Simulation summary

- wurtzite cadmium sulfide: HLE17 computed smallest direct gap 2.244 eV [expt.: band gap 2.5 eV (wurtzite, bulk)]
- Cu₂SiSe₃ (Imm2), at the lattice parameters of Cu₂SiS₃: HISS computed smallest direct gap 1.168 eV
- MgGeS₂ (P6₃mc), at the lattice parameters of MgSnS₂: r2SCAN0 computed smallest direct gap 3.462 eV
- Li₂TeIBr₅ (Cm), uniaxial [100] strain of +2%: MS0 computed smallest direct gap 2.327 eV
- SrZrP₂O₈ (C2/m): r2SCAN0 computed smallest direct gap 7.084 eV
- LaLuNb₂O₈ (Cm): DFT-PBEsol computed smallest direct gap 3.089 eV
- Rb₂LiAlF₆ (P3̄m1): hybrid DFT (HSE06) computed smallest direct gap 9.125 eV
- wurtzite indium arsenide, -3% (0001) biaxial strain: hybrid DFT (HSE06) computed smallest direct gap 0.491 eV [expt.: InAs (wurtzite, P63mc): band gap 0.44 eV (nanostructure, 300 K, polarized photocurrent spectroscopy)]
- CdSb₂ (I4₁22), -1.5% (110) biaxial strain: hybrid DFT (HSE06) computed smallest direct gap 0.682 eV
- Au₂AsPO₈ (C2): hybrid DFT (HSE06) computed smallest direct gap 3.623 eV
- SnZrSe₄ (I4̄), at the lattice parameters of SnGeSe₄: DFT-PBEsol computed smallest direct gap 1.376 eV
- Ga₂AlAs₃ (I4̄m2), at the lattice parameters of Ga₂AlP₃: hybrid DFT (HSE06) computed smallest direct gap 2.178 eV
- LaO₂ (Immm): hybrid DFT (HSE06) computed smallest direct gap 4.579 eV
- KRhTe₂ (R3̄m): DFT-PBEsol computed smallest direct gap 0.647 eV
- LiSrSb (P4/nmm): hybrid DFT (HSE06) computed smallest direct gap 1.281 eV
- SrCaF₄ (P4/mmm): LDA (VWN) computed smallest direct gap 6.627 eV
- CsCaCO₃F (P6̄m2), at the lattice parameters of CsPbCO₃F: hybrid DFT (HSE06) computed smallest direct gap 5.738 eV
- h-boron nitride: DD-RSH-CAM computed smallest direct gap 7.304 eV [expt.: BN (hexagonal layered, P63/mmc): smallest direct gap 6.36 eV (film, 300 K, photocurrent excitation spectroscopy)]
- Sn₂GeSi (C2), uniaxial [100] strain of +1.2%: HSEsol computed smallest direct gap 0.451 eV
- rhombohedral alite (tricalcium silicate), -3.6% (101̄0) biaxial strain: hybrid DFT (HSE06) computed smallest direct gap 4.736 eV
- SnI₂ (tin(II) iodide) (P3m1): DD-r2SCANH computed smallest direct gap 2.721 eV [expt.: SnI2 (layered 2H-PbI2 type (1T) monolayer, P-3m1): band gap 2.9 eV (monolayer, film, scanning tunnelling spectroscopy)]
- hexagonal delafossite YCuO₂, under biaxial strain of +1% in the (0001) plane, other dimensions fixed: DD-PBE0 computed smallest direct gap 4.484 eV
- BF₂ (P2₁/c): PBE0 computed smallest direct gap 7.605 eV
- CdPbF₆ (R3̄), -1.5% (0001) biaxial strain: DD-RSH-CAM computed smallest direct gap 7.520 eV